Simulation summary

tetragonal Sn4ZnTe5 (I4/mmm) by LAK -> density of electronic states g(E) within roughly 0.2 eV on either side of the Fermi level 0.079 states/eV per atom
α-silicon nitride (P31c), +1.5% biaxial strain in the (0001) plane by GGA-PBE -> atomic volume 11 Å³ per atom [measured: unstrained Si3N4 (P31c): volume 10.49 Å³/atom (diffraction)]
Cs2Zn3N2Se (P6/mmm), on the lattice of Cs2Zn3N2S by LDA -> mean NN distance 2.382 Å, avg. NN distance at the Se site (6 neighbors) 3.550 Å
GaInNSb (P3m1) by rVV10 -> atomic volume 21 Å³ per atom